DFT results

With r²SCAN, we obtain for ZrCuSiAs-type ZnLaAsO (P4/nmm) a computed direct band gap of 0.877 eV. In experiments on it, the optical gap is 1.5 eV (direct allowed; weak absorption tail below 3 eV, assigned with bulk data and calculations, optical absorption). Calculations on AuCa2N (R3m) with PBEsol yield a compression modulus of 62 GPa. With PET-MAD-S 1.6 (machine-learned potential), we obtain for HgLiFrTeSe (C222_1) a Hill shear modulus of 12.15 GPa, an isotropic Young's modulus in the Voigt–Reuss–Hill (VRH) scheme of 30.88 GPa, a highest Gamma-point phonon wavenumber of the calculated cell of 276.7 1/cm, a formation energy referenced to the I-4m2 phases of FrLiHgSe2 and FrLiHgTe2 of 9.418 meV per atom, a Poisson's ratio from the Hill-averaged bulk and shear moduli of 0.270 and a polycrystalline longitudinal elastic wave velocity vl of 2.453 km/s. With r²SCAN, we obtain for Al5Ta3 (Fmm2) a bulk resistivity at room temperature of 84 μΩ cm. Calculations on Zr3Pt2RuZn3 (P-62m) with HISS yield a near-Fermi-level density of states (DOS, window half-width ≈ 0.2 eV) of 0.576 states/eV per atom. With SevenNet-0 (machine-learned potential), we obtain for Ta4C3O (Pm-3m) a Hill shear modulus of 108.0 GPa, an isotropic Young's modulus in the Voigt–Reuss–Hill (VRH) scheme of 290.1 GPa, a highest Gamma-point phonon wavenumber of the calculated cell of 442.7 1/cm, a Poisson's ratio from the Hill-averaged bulk and shear moduli of 0.343, a polycrystalline longitudinal elastic wave velocity vl of 5.614 km/s and a polycrystalline shear wave velocity of 2.744 km/s. Calculations on Rh3V2 (Immm) (pressure: 12 GPa) with PBEsol yield a lowest Γ-point phonon frequency excluding acoustic modes (imaginary reported as negative) of 101.4 1/cm. Calculations on Rh3V2Mg (P4/mmm) with PET-OMat-S (machine-learned potential) yield a V/N of 14 Å³ per atom. Calculations on CaWO4 (P2/c) with LDA yield a V/N of 12 Å³ per atom. As measured, CaWO4 (I41/a) has a volume of 13.02 Å³/atom (298 K, diffraction). Calculations on ThCa2S4 (Cmmm) (under uniaxial strain of -4.5% in the [001] direction) with PBEsol (remark: without LO-TO splitting) yield a highest-frequency Γ mode without LO–TO splitting of 286 1/cm. Calculations on TiZrBi (I4/mmm) with HSE06 (remark: without LO-TO splitting) yield a highest-frequency Γ mode without LO–TO splitting of 256 1/cm. Calculations on Pd3PtSr2 (R-3m) with HSE06 yield a lowest Γ-point phonon frequency excluding acoustic modes (imaginary reported as negative) of 68.54 1/cm.